Calculated properties

Within r2SCAN, Al at the Zn position (site 2 of 2) in MgZn2Se3 in P3m1, No. 156 (1 in 8) is found to have a theoretical largest energy gap near the Fermi level of 1.992 eV and a theoretical HOMO-LUMO gap of 0.000 eV.
Within vdW-DF-cx, a sheet of HfSSe in P63mc (3 layers) (remark: doubtful) is found to have an ionisation energy of 6.08 eV.
The (110) surface of TlAs in F-43m (11.2 Å film) was studied in MACE-MPA-0 (machine-learned potential), where its surface energy σ equals 0.29 J/m^2.
FeNbSe4 in Cm, No. 8 was studied in r2SCAN+rVV10, where its DOS at EF equals 0.240 states/eV per atom.
SnGe2N4 in P21/m, No. 11 was studied in r2SCAN (remark: doubtful), where its hole effective mass (harmonic mean over directions) equals 5.804 m_e.
Within LDA, CsRbNaScF6 in F-43m, No. 216 is found to have an E_f of -3.55 eV/atom.
Within PET-MAD-S 1.6+D3(BJ) (machine-learned potential), an isolated sheet of Ga2SeS in P3m1, No. 156 (3 layers) is found to have a cleavage energy Ecl of 0.31 J/m^2.
The (110) surface plane of Na4H3F in P4/mmm, No. 123 (9.6 Å film) was studied in PBE, where its surface energy σ equals 0.21 J/m^2.
Within rev-vdW-DF2, a slab model of the (0001) surface of MgTiO3 (about 9 Å thick, with Si for the outermost Ti) is found to have a theoretical band gap of 3.39 eV.
The (101) surface of Zr2Si in I4/mcm (6.2 Å film) was studied in PBE, where its density of states N(E) averaged over approximately EF ± 0.2 eV equals 1.019 states/eV per atom.
Within r2SCAN+SOC, the (010) surface plane of In2Te2S in Cm, No. 8 (4.3 Å film) is found to have an ionisation energy of 5.61 eV.
Th in Fm-3m, No. 225 was studied in TPSS, where its density of states N(E) averaged over approximately EF ± 0.4 eV equals 1.389 states/eV per atom.
Within HSEsol, tetragonal BaTiO3 is found to have a theoretical largest energy gap near the Fermi level of 3.281 eV and a theoretical HOMO-LUMO gap of 3.281 eV. Measurements on it find a band gap of 3.2 eV.
Zr3TiSe8 in Pmm2, No. 25 was studied in PET-OMat-S+D3(BJ) (machine-learned potential), where its average volume per atom equals 24.7 Å^3/atom.
The (0001) surface of Y2O3 in R-3c (10.1 Å film) was studied in PBE, where its mean nearest-neighbour distance equals 2.174 Å, its film thickness measured between the outermost atomic centers equals 8.703 Å and its shortest interatomic distance d_min equals 2.069 Å.
Within SevenNet-l3i5 (machine-learned potential), Ta at the W position (site 1 of 2) in W3MoSi8 in P2/m, No. 10 (1 in 6) is found to have a ΔE_sub of -0.14 eV.
The (0001) surface of Zr3C2 in R-3c (5.4 Å film) was studied in PBEsol, where its density of states N(E) averaged over approximately EF ± 0.4 eV equals 0.975 states/eV per atom.
Sb at the Te position (next to 3 Mo) in TiMoTe4 in P-6m2, No. 187 (6.25% Sb) was studied in rev-vdW-DF2, where its density of states N(E) averaged over approximately EF ± 0.4 eV equals 0.566 states/eV per atom.
half-Heusler LiGaSi was studied in HSE06, where its theoretical band gap equals 0.60 eV.
Within LDA, GaGeTe in R-3m (remark: doubtful: it includes the strain energy of another functional's geometry) is found to have an E_f of -0.20 eV/atom.
An isolated sheet of InSb3Te6 was studied in r2SCAN (remark: doubtful), where its ionisation energy equals 4.95 eV.
Within LDA, the (001) surface plane of K2NiF4-type Ba2RuO4 (13.3 Å film) (remark: doubtful: it includes the strain energy of another functional's geometry) is found to have a surface energy σ of 0.58 J/m^2.
Within PBE+D3(BJ), a neutral Si antisite on the N site (site 8 of 8) in Ge3Si3N8 in Pm, No. 6 (28-atom cell) (remark: doubtful: the moment doesn't fit the electron count, so bands are partly filled on this k-mesh) is found to have a total magnetization of the cell of 0.500 μ_B and a maximum local spin moment of 0.214 μ_B.
A neutral Sb-on-Nb antisite in Na2NbSbO6 in R3 (40-atom cell) was studied in PBE, where its mean radial displacement of the defect's first coordination shell (positive outward) equals 0.018 Å and its maximum displacement of a host atom from its unrelaxed position equals 0.082 Å.
Within MACE-MPA-0 (machine-learned potential), Cd at the Co position in CoTe2 in Pnnm, No. 58 (1 in 8) is found to have a ΔE_sub of 1.22 eV.
HfTiC in R3m, No. 160 was studied in vdW-DF-C09, where its average volume per atom equals 14.4 Å^3/atom.
Within PBE, roquesite (CuInS2) is found to have an average volume per atom of 21.9 Å^3/atom. In the lab, it shows a volume of 21.22 Å³/atom (diffraction).
Within PBE, theta-TaN in P-6m2, No. 187 (remark: doubtful: it includes the strain energy of another functional's geometry) is found to have an E_f of -1.15 eV/atom. Experiment gives TaN (hexagonal) a formation enthalpy of -251 kJ/mol (298 K).
Within PBEsol+D3(BJ), a neutral Ag vacancy in Ag2CdO4 in I41/amd (28-atom cell) is found to have a maximum local spin moment of 0.555 μ_B.
Within AM05, a neutral La vacancy in LaSbTe in P4/nmm, No. 129 (24-atom cell, from the pure elements) (remark: doubtful: it includes the strain energy of another functional's geometry) is found to have an E_f of 6.04 eV.
The (11-20) surface of SnSiGe2 in R3m (6.3 Å film, hydrogen-capped) was studied in rev-vdW-DF2, where its ionisation energy equals 4.88 eV.
The (11-20) surface of Mg2ZnO3 in P-3m1 (7.5 Å film) was studied in r2SCAN, where its conduction band minimum below the vacuum level equals 3.05 eV.